Formula, Space group, System, Method, Remark, Result, experiment
Bi₂Se₂Te, I4/mmm, -, DFT-PBEsol, without LO-TO splitting, top zone-centre optical mode 179 cm⁻¹, "Bi2Se2Te (rhombohedral tetradymite-type, R-3m): highest zone-centre phonon = 159 cm⁻¹ (300 K, polarised micro-Raman)"
Al2Se5, I4/m, +0.5% biaxial strain in the (001) plane, PBEsol+D3(BJ)-ATM, -, static relative permittivity 20.1, -
OF₂, I4₁/amd, at 1 GPa, DFT-r2SCAN, -, computed minimum direct band gap 3.866 eV, -
AgBS₂, I-42d, -, LAK, -, computed E_gap 2.78 eV, -
Y₂ZrAs₃, I4/mmm, -, DFT (LDA), -, V/N 21.6 A^3/atom, -
CaMg₃Se₄, Pm-3m, -, DFT (LDA), -, m_e* 0.27 mₑ, -
BiSeCl, R3m, -, DD-PBE0, -, computed minimum direct band gap 1.973 eV, -
AgPbSeI, R3m, on the lattice of NaPbSeI, PBE0, -, computed E_gap 2.55 eV, -
Ag₂SiTe₃, Cmc2₁, -, DFT-r2SCAN, -, m_e* 0.13 mₑ, -
MgCu₂PbTe₄, I-42m, -, optB88-vdW, doubtful: it includes the strain energy of another functional's geometry, formation energy per atom -0.26 eV atom⁻¹, -
ordered Al₀.₂Sc₀.₄In₀.₄N, Imm2, -, PET-OMat-S (machine-learned potential), -, formation energy per atom -0.83 eV atom⁻¹, -
ZrTa₂Pd₃Zn₆, Imm2, -, PET-MAD-S 1.6 (machine-learned potential), -, bulk modulus B 145 GPa, -
BAl₃P₃Sb, P3m1, -, MS2, doubtful: it includes the strain energy of another functional's geometry, formation energy per atom -0.21 eV atom⁻¹, -
Zr₂NbPd, P4/mmm, -, DFT-PBEsol, -, formation energy per atom -0.35 eV atom⁻¹, -
Ti₂WIn, P4/mmm, +3% uniaxial strain along [110], PET-OMat-S (machine-learned potential), without LO-TO splitting, top zone-centre optical mode 284 cm⁻¹, -
RuPt₃, P4/mmm, -, WC, doubtful, Fermi-surface average of v_F 3.478 10⁵ m/s, -